Simulation summary

We ran r²SCAN on tetragonal MnPt₅Zn₂ in I4/mmm and found that its computed energy band gap is 0.00 eV.
We ran HSE06 on orthorhombic Y₄O₄S₃ in Amm2 and found that its computed energy band gap is 3.09 eV.
We ran HSE06 on triclinic Fe₅Sb(PO₄)₆ in P1 and found that its computed energy band gap is 2.33 eV.
We ran HSE06 on K2NaTlCl6 in P21/c and found that its computed energy band gap is 3.63 eV.
We ran HSE06 on braggite PdPt₃S₄ and found that its computed energy band gap is 1.26 eV.
We ran HSE06 on monoclinic CoSc₆Te₅ in C2/m and found that its computed energy band gap is 0.29 eV.
When monoclinic Cu₅MnF₁₂ in C2/m is calculated with HSE06, the computed energy band gap is 2.05 eV.
We ran HSE06 on hexagonal KSc(SeO₃)₂ in P6₃mc and found that its computed energy band gap is 5.82 eV. In experiments on KSc(SeO3)2 (Pnma), the optical gap is 5.4 eV (298 K, UV-vis diffuse reflectance).
We ran r2SCAN+rVV10 on monoclinic C₁₅H₁₈N₂O₃ in P2₁ and found that its computed energy band gap is 3.63 eV.
We ran HSE06 on monoclinic KLaP₂S₆ in P2₁/c and found that its computed energy band gap is 3.95 eV.
When hexagonal Ba₂Cu₆As₃ in P-62m is calculated with r²SCAN, the computed energy band gap is 0.00 eV.
We ran r²SCAN on orthorhombic Y₅In₂O₂ in Imma and found that its computed energy band gap is 0.00 eV.
We ran HSE06 on triclinic Li₂SnSe₃·7H₂O in P-1 and found that its computed energy band gap is 2.99 eV.
We ran HSE06 on tetragonal CsAuI3 perovskite in I4/mmm and found that its computed energy band gap is 0.77 eV. In the lab, it shows an optical gap of 1.31 eV (distorted perovskite, optical reflectivity).
When orthorhombic Na₂CaVO(PO₄)₂ in Pnma is calculated with r2SCAN+U, the computed energy band gap is 2.35 eV.
We ran r²SCAN on IrBe2 in Cmcm and found that its computed energy band gap is 0.00 eV.
When trigonal Sr₃Al₂WO₉ in P-3m1 is calculated with HSE06, the computed energy band gap is 3.50 eV.
We ran HSE06 on Fr2NaAlP2 in Ibam and found that its computed energy band gap is 1.92 eV.
We ran HSE06 on tetragonal Fe₂AuAl in P4mm and found that its computed energy band gap is 0.00 eV.
We ran r2SCAN+rVV10 on monoclinic Sr₂Sc₃Bi₄ in P2₁/c and found that its computed energy band gap is 0.00 eV.
We ran HSE06 on orthorhombic Mg₂TiGeN₄ in Pmn2₁ and found that its computed energy band gap is 3.98 eV.
We ran HSE06 on triclinic C₂₀H₁₄CdO₁₀ in P-1 and found that its computed energy band gap is 3.53 eV.
When monoclinic CsBaAs₃ in C2/m is calculated with r2SCAN+rVV10, the computed energy band gap is 0.72 eV.
We ran GW (G0W0@r2SCAN) on monoclinic Li₂TeO₃ in C2/c and found that its computed energy band gap is 6.01 eV.
When orthorhombic Y₂IrPdAl₄ in Amm2 is calculated with r²SCAN, the computed energy band gap is 0.00 eV.
We ran HSE06 on Mg4ReN5 in I4 and found that its computed energy band gap is 2.19 eV.
We ran HSE06 on triclinic C₆H₁₃Cl₂CoN₅O₄ in P-1 and found that its computed energy band gap is 3.04 eV.
We ran HSE06 on monoclinic Rb₃Nd₂AcSe₆ in C2/m (remark: 4f levels left out) and found that its computed energy band gap is 2.87 eV.
We ran r2SCAN+rVV10 on triclinic C₇H₁₆F₃NO₃S in P-1 and found that its computed energy band gap is 6.63 eV.
When triclinic V₄O₇F₅ in P1 is calculated with HSE06, the computed energy band gap is 2.56 eV.
We ran HSE06 on monoclinic La₂BiH₃ in C2/m and found that its computed energy band gap is 0.88 eV.
When orthorhombic C₁₀H₆O₄N₄ in Fmmm is calculated with HSE06, the computed energy band gap is 2.95 eV.